- ilmenite-type TiSnO3 (space group R-3): DFT-HSE06 band gap by HSE06 1.96 eV [experiment: band gap 1.82 eV (powder, diffuse reflectance)]